Computed values

[B1WC] rock-salt MgO, +1.5% shear strain between [001] and [110]: calculated band-gap energy = 6.21 eV; vs experiment: unstrained MgO (Fm-3m): band gap = 7.83 eV
[HSE06] clinosafflorite (CoAs2): calculated band-gap energy = 0.27 eV; vs experiment: band gap = 0.35 eV (thermal gap, approximate)
[LDA] monoclinic YNbO4 in P2/c, monoclinic: calculated band-gap energy = 3.36 eV; vs experiment: YNbO4 (C2/c): band gap = 4.1 eV (powder, absorption edge and luminescence excitation)
[r2SCAN+D3(BJ)-ATM] hexagonal CuAlS2 in P63/mmc, hexagonal, +1.2% uniaxial strain along [11-20]: calculated band-gap energy = 1.71 eV; vs experiment: unstrained CuAlS2 (chalcopyrite): band gap = 3.5 eV (approximate)
[r2SCAN] MgSe in R3m: calculated band-gap energy = 3.35 eV; vs experiment: MgSe (zinc blende, F-43m): band gap = 4.05 eV (300 K)
[HISS] tetragonal CuIn3Sb2Te2 in P-4m2, tetragonal: calculated band-gap energy = 0.90 eV
[LDA] rhombohedral Na2SrPbCl6 in R3, rhombohedral, +1.12% shear strain between [11-20] and [1-100]: calculated band-gap energy = 4.11 eV
[PBEsol] Ta2Ge in I4/mcm, on the lattice of Hf2Ge: calculated band-gap energy = 0.00 eV; vs experiment: unstrained Ta2Ge (phase not stated): band gap = 0 eV (a metal, no gap)
[AM05] Sc2MnIr2Sn in P-3m1: calculated band-gap energy = 0.00 eV
[HISS] tetragonal Nb4Mn in I4/m, tetragonal, +3% biaxial strain in the (001) plane: calculated band-gap energy = 0.00 eV
[HSE06] Ni7Al in I4/mmm, -1.5% biaxial strain in the (100) plane: calculated band-gap energy = 0.00 eV
[r2SCAN0+SOC] Ga5PAsSb3 in R3m, -0.8% biaxial strain in the (10-10) plane: calculated band-gap energy = 0.70 eV
[mTASK] In5AlN6 in P3m1: calculated band-gap energy = 0.81 eV
[HSE06] trigonal AlB2P3 in P3m1, trigonal, at 8 GPa: calculated band-gap energy = 0.46 eV
[r2SCAN50] trigonal AlSiCN in P3m1, trigonal, -1.2% biaxial strain in the (0001) plane: calculated band-gap energy = 6.90 eV
[HSE12s+SOC] BaAgAu2Zn in I-4m2: calculated band-gap energy = 0.00 eV